Experiment gives CuGaI4 (I-4) a volume of 35.91 Å³/atom (diffraction). PET-OMat-S+D3(BJ) (machine-learned potential) predicts that CuGaI₄ (I4̄) has an average volume per atom of 34.6 Å3/atom. r²SCAN gives Ga₄P₃N (Pm3̄m) an E_f of 0.21 eV atom⁻¹. Measurements on Al0.5In0.5N (alloy, wurtzite, P63mc) find an optical gap of 2.56 eV (film, sputtered on sapphire, degenerate n-type 10^20-10^21 cm-3, Burstein-Moss shifted). PBEsol predicts that AlInN2 (P-4m2) has a calculated bandgap of 1.11 eV. r²SCAN predicts that BaPd₂Al (P6₃/mmc) has an average volume per atom of 23.9 Å3/atom. HLE16 predicts that RbNaTeBr₄Cl₂ (C2) has a mean high-frequency relative permittivity of 2.625 and a direction-averaged n(0) of 1.620. r²SCAN gives Na2HgSnSeS3 (P1) a hole conductivity effective mass (directional harmonic mean) of 0.692 mₑ, a Voigt–Reuss–Hill shear modulus of 7.77 GPa, an aggregate Young's modulus Y (VRH) of 21.39 GPa, a maximum zone-centre vibrational frequency of the computational cell of 341.0 cm-1, an enthalpy of mixing ΔH_mix from the I4̄ end members Na₂HgSnSe₄ and Na₂HgSnS₄ of 0.887 meV per atom and a polycrystalline Poisson's ratio ν (Hill average) of 0.377. r²SCAN predicts that HfPd₂Mg (P6₃/mmc) has a phonon-limited in-plane resistivity ρab at 300 K of 22.73 μΩ-cm, a phonon-limited electrical resistivity ρc at 300 K of 18.25 μΩ-cm, a dimensionless electron–phonon coupling λel-ph of 0.377 and an electronic mean free path at T = 300 K of 6.746 nm. r²SCAN predicts that BaPdSnSi₂ (I4mm) has a mean density of states in a window of roughly ±0.2 eV centred on EF of 0.353 states/eV per atom, a free-carrier plasma energy averaged over all directions of 5.114 eV, an ab-plane unscreened plasma frequency of 5.633 eV, a Drude ħω_p (c-axis component) of 3.874 eV, a (ρλ)_avg over directions of 16.18 10⁻¹⁶ Ω m² and an in-plane ρλ product of 13.73 10⁻¹⁶ Ω m². PBEsol gives Zn₄OTe₃ (P4̄3m) ((001)-plane biaxial strain: +3%, cell clamped out of plane) a mean density of states in a window of roughly ±0.2 eV centred on EF of 0.253 states/eV per atom, an energy difference ΔE with respect to the unstrained lattice of 15.84 meV per atom and an average in-plane normal stress (+ tensile, − compressive) of 3.485 GPa. r²SCAN gives Ag2Zn2AlGaTe6 (P1) an average volume per atom of 30.0 Å3/atom. PBEsol predicts that Cd4ZnTe5 (Imm2) has a hole conductivity effective mass (directional harmonic mean) of 0.158 mₑ, a Voigt–Reuss–Hill shear modulus of 15.62 GPa, an aggregate Young's modulus Y (VRH) of 41.78 GPa, a polycrystalline Poisson's ratio ν (Hill average) of 0.337 and a polycrystalline P-wave velocity of 3.301 km/s. HSE06 gives Mg₂Cd₃SSe₄ (R3m) ((0001)-plane biaxial strain: +1.5%, cell clamped out of plane) a calculated bandgap of 1.99 eV. PBEsol predicts that Cd4Se3Te (R3m) (remark: without LO-TO splitting) has a highest optical phonon frequency at Γ of 192 cm-1. r²SCAN predicts that TaCr₂SiC₄ (P3m1) (at a pressure of 4.5 GPa) has a lattice parameter along the a axis of 3.195 Å, a c lattice constant of 10.29 Å, a density ρ of 6.588 g/cc, a mean NN distance of 1.924 Å and an avg. NN distance at the Cr site (4 neighbors) of 1.930 Å. LDA predicts that Mg₂Pd₃Ga (P3̄m1) has a calculated bandgap of 0.00 eV. PET-OMat-S (machine-learned potential) predicts that SrRhNiGa₂ (I4̄m2) has an E_f of -0.52 eV atom⁻¹. r²SCAN+D3(BJ)-ATM gives Ba₄AsCl₅ (Immm) an average volume per atom of 36.1 Å3/atom. PET-OMat-S (machine-learned potential) gives Fe₆MnPdB₄ (Amm2) an E_f of -0.23 eV atom⁻¹. optB86b-vdW gives Y₂NiCuC (P4/mmm) a mean density of states in a window of roughly ±0.2 eV centred on EF of 0.623 states/eV per atom. PBEsol predicts that Sn₂Zn₂Se₃Te (C2) has an incompressibility of 33 GPa. r²SCAN predicts that BaBiO₂Cl (Cmcm) has an average volume per atom of 22.1 Å3/atom. r²SCAN gives LaNi₂Mg (R3̄m) a c-axis resistivity–mean free path product of 23.79 10⁻¹⁶ Ω m². HSE06 predicts that Ir₆Cu₃MgZn₂ (Cmm2) has a mean density of states in a window of roughly ±0.4 eV centred on EF of 0.507 states/eV per atom and an enthalpy of mixing ΔH_mix from the P4mm end members Ir₂CuZn and Ir₂CuMg of -9.501 meV per atom. Hartree-Fock predicts that K₂InLiTeSe (I2₁2₁2₁) (remark: doubtful: it relaxed to a cell whose proportions differ from the given one's by over 8%) has a calculated Eg^dir of 5.588 eV.